Simulation summary

- rutile GeO2 in P42/mnm, Te substituting for Ge, 6.25% Te: rev-vdW-DF2 computed largest spacing between adjacent energy levels near the Fermi level 1.020 eV, computed ε(lowest unoccupied) − ε(highest occupied) 1.020 eV; vs experiment: undoped GeO2 (rutile, P42/mnm): band gap 4.68 eV (10 K, optical absorption)
- Mg2SnSiP4 in I-4: evGW0@PBEsol computed largest spacing between adjacent energy levels near the Fermi level 2.101 eV, computed ε(lowest unoccupied) − ε(highest occupied) 2.101 eV
- Al2B3N5 in I-4m2, In substituting for B (site 2 of 2), 16.7% In: DFT (PBEsol) computed largest spacing between adjacent energy levels near the Fermi level 2.388 eV, computed ε(lowest unoccupied) − ε(highest occupied) 2.388 eV
- Fr2LuAgBr6 in Fm-3m: hybrid DFT (HSE06) computed largest spacing between adjacent energy levels near the Fermi level 4.274 eV, computed ε(lowest unoccupied) − ε(highest occupied) 4.274 eV
- ordered Ga0.2Al0.8N in I4/m, Hg substituting for Ga, substituted fraction x = 1/4: B3LYP (remark: doubtful: the run may have ended in a false, metastable or unconverged electronic or spin state) computed largest spacing between adjacent energy levels near the Fermi level 3.048 eV, computed ε(lowest unoccupied) − ε(highest occupied) 0.000 eV, net spin magnetic moment per cell 0.250 μ_B, largest local spin magnetic moment μ_spin 0.045 μ_B
- Hf3N2O3 in Cm, Se substituting for N (site 1 of 4), substituted fraction x = 1/8: DFT (PBEsol) computed largest spacing between adjacent energy levels near the Fermi level 0.955 eV, computed ε(lowest unoccupied) − ε(highest occupied) 0.393 eV
- baddeleyite-type TaNO, Mg substituting for Ta, substituted fraction x = 1/8: DFT (r2SCAN) (remark: doubtful: the cells may be in different spin or electronic states, so their differences needn't come from the stated change) computed largest spacing between adjacent energy levels near the Fermi level 0.858 eV, computed ε(lowest unoccupied) − ε(highest occupied) 0.579 eV; vs experiment: undoped TaNO (P21/c): band gap 2.5 eV (approximate value)
- Ba2In2O5 (barium indium oxide) in C2/c: hybrid DFT (HSE06) computed largest spacing between adjacent energy levels near the Fermi level 2.082 eV, computed ε(lowest unoccupied) − ε(highest occupied) 2.082 eV; vs experiment: Ba2In2O5 (Ima2): optical gap 2.94 eV (at an unstated temperature, by diffuse reflectance spectroscopy, on a polycrystal)